First-principles data

According to PET-MAD-S 1.6+D3(BJ) (machine-learned potential), Te1 Zn1 in R3m, No. 160 has a Hill shear modulus of 24.08 GPa, a modulus of elasticity (Hill average) of 62.14 GPa, a stiffness matrix element C11 of 84.45 GPa, a stiffness matrix element C12 of 35.24 GPa, a stiffness matrix element C13 of 27.36 GPa and a stiffness matrix element C33 of 96.36 GPa. Measurements on Te1 Zn1 (F-43m) find a shear modulus of 23.4 GPa. Measurements on Te1 Zn1 (zincblende, F-43m) find a Young's modulus of 64 GPa (isotropic polycrystal average).
At the AM05 level, H1 K1 in Fm-3m, No. 225 shows a Hill shear modulus of 10.23 GPa, a modulus of elasticity (Hill average) of 24.39 GPa, a stiffness matrix element C11 of 27.00 GPa, a stiffness matrix element C12 of 6.26 GPa and a stiffness matrix element C44 of 10.14 GPa.
At the PET-MAD-S 1.6 (machine-learned potential) level, Nb6ZnBi2 in P-62m (on the lattice of Zr6ZnBi2) shows a Hill shear modulus of 22.83 GPa, a modulus of elasticity (Hill average) of 60.10 GPa, a stiffness matrix element C11 of 79.75 GPa, a stiffness matrix element C12 of 48.43 GPa, a stiffness matrix element C13 of 38.73 GPa and a stiffness matrix element C33 of 79.97 GPa.
At the MACE-MPA-0 (machine-learned potential) level, Au1 Bi1 O6 Sr2 in C2/m, No. 12 shows a Hill shear modulus of 29.43 GPa, a modulus of elasticity (Hill average) of 78.77 GPa, a VRH Poisson's ratio of 0.339, a polycrystalline P-wave velocity of 4.111 km s⁻¹, a transverse sound velocity vt of the polycrystalline aggregate of 2.031 km s⁻¹ and a Debye temperature derived from elastic moduli of 270.7 K.
According to rigid-ion Morse (force field), Ge1 O3 Zn1 in R32, No. 155 (keeping the NiGeO3 lattice) has a Hill shear modulus of 93.07 GPa, a modulus of elasticity (Hill average) of 240.7 GPa, a stiffness matrix element C11 of 323.4 GPa, a stiffness matrix element C12 of 139.8 GPa, a stiffness matrix element C13 of 103.0 GPa and a stiffness matrix element C33 of 407.4 GPa.
According to SevenNet-l3i5+D3(BJ) (machine-learned potential), MgHg4Zn2Se7 in Imm2 has a Hill shear modulus of 13.36 GPa, a modulus of elasticity (Hill average) of 36.87 GPa, a VRH Poisson's ratio of 0.379, a polycrystalline P-wave velocity of 3.221 km s⁻¹, a transverse sound velocity vt of the polycrystalline aggregate of 1.420 km s⁻¹ and a Debye temperature derived from elastic moduli of 159.0 K.
According to r2SCAN, Ag2 Si1 Te3 in Imm2, No. 44 has a Hill shear modulus of 14.21 GPa, a modulus of elasticity (Hill average) of 38.59 GPa, a VRH Poisson's ratio of 0.358, a polycrystalline P-wave velocity of 3.359 km s⁻¹, a transverse sound velocity vt of the polycrystalline aggregate of 1.581 km s⁻¹ and a Debye temperature derived from elastic moduli of 169.6 K.
At the PET-OMat-S (machine-learned potential) level, Ru4Co4Si3Ge in Pm shows a Hill shear modulus of 85.03 GPa, a modulus of elasticity (Hill average) of 225.6 GPa, a VRH Poisson's ratio of 0.326, a polycrystalline P-wave velocity of 6.056 km s⁻¹, a transverse sound velocity vt of the polycrystalline aggregate of 3.075 km s⁻¹ and a Debye temperature derived from elastic moduli of 444.9 K.